Simulation summary

Crystal	Space group	Case	measured	Method	Result
CuIrSnSe4	Imma	-	-	TASK	theoretical lowest direct bandgap 0.744 eV
HfMnIrGe	F-43m	using the TiMnIrGe cell parameters	-	r2SCAN	theoretical lowest direct bandgap 0.914 eV
ZnPb3O4	Amm2	-	-	DD-r2SCANH	theoretical lowest direct bandgap 1.676 eV; median optical transition energy 6.097 eV
InGaS3	P6_1	uniaxial [0001] strain of -4.5%, laterally clamped	unstrained InGaS3 (P61): band gap 2.73 eV (imaging spectroscopic ellipsometry)	HSE06	theoretical lowest direct bandgap 3.356 eV; total energy per atom referenced to zero strain 11.13 meV atom⁻¹; uniaxial stress σ (positive in tension) -3.210 GPa
cation-ordered orthorhombic zinc titanium nitride	-	-	-	PBEsol	theoretical lowest direct bandgap 2.724 eV
LaYLu2O6	P4/mmm	-	-	PBEsol	theoretical lowest direct bandgap 1.084 eV
K2TlInSb2	Cm	-	-	HSE06	theoretical lowest direct bandgap 0.670 eV; isotropic shear modulus μ (Hill approximation) 8.42 GPa; Young's modulus (Voigt–Reuss–Hill average) 22.03 GPa; Poisson's ratio (Hill) 0.308; speed of sound (longitudinal, polycrystalline) 2.535 km/s; polycrystalline transverse sound velocity 1.335 km/s
C2H12Ga2N2	P21/c	-	-	LDA	theoretical lowest direct bandgap 4.525 eV
orthorhombic BeSiN2	Pna21	-	-	r2SCAN	theoretical lowest direct bandgap 5.971 eV
BaPdCl6	R-3m	-	-	rev-vdW-DF2	theoretical lowest direct bandgap 0.547 eV
ordered Ga0.8Al0.2As	I-4	(001) plane strained biaxially by +1.5%	Ga0.8Al0.2As (alloy, F-43m): band gap 1.76 eV (film, low temperature, -400 mV bias, photocurrent onset)	r2SCAN	theoretical lowest direct bandgap 1.042 eV
MgCdGe2O4	Pmm2	-	-	TASK	theoretical lowest direct bandgap 1.071 eV
C8H12N4	P-1	-1.2% [001] uniaxial strain	-	SCAN0	theoretical lowest direct bandgap 5.960 eV
BaAg2SnSe3Te	P1	-3% (001) biaxial strain, out-of-plane dimension fixed	-	HSE06	theoretical lowest direct bandgap 1.008 eV; total energy per atom referenced to zero strain 11.64 meV atom⁻¹; average in-plane stress (σxx + σyy)/2 (tensile > 0) -2.108 GPa
Rb2CsNbO4	I-42m	-	-	M06-SX	theoretical lowest direct bandgap 5.029 eV
xenon dibromide	I4/mmm	-	-	HSE06+D3	theoretical lowest direct bandgap 3.527 eV
ZnInSbTe	R3m	using the ZnInAsTe cell parameters	-	PBEsol	theoretical lowest direct bandgap 0.475 eV
disilicon dinitride oxide	Cmc2_1	+3.6% shear, axes [100] and [001]	-	M08-HX	theoretical lowest direct bandgap 8.255 eV
PdSBr	C2/m	(001) plane strained biaxially by +3%	-	HSE06	theoretical lowest direct bandgap 1.793 eV
Ag2PbSiO4	I-4	-	-	LDA	theoretical lowest direct bandgap 1.661 eV
C2HgN2S2	Cmce	-	-	HSE06+D3(BJ)	theoretical lowest direct bandgap 2.788 eV
SrNiBr6	R-3	-	-	TPSS	theoretical lowest direct bandgap 0.599 eV
Si4H8N2S2	C2/c	(100) plane strained biaxially by -1%	-	HSE06	theoretical lowest direct bandgap 4.850 eV
ordered BeCl1.5I0.5	Cm	-	-	PBEsol+D3(BJ)	theoretical lowest direct bandgap 5.078 eV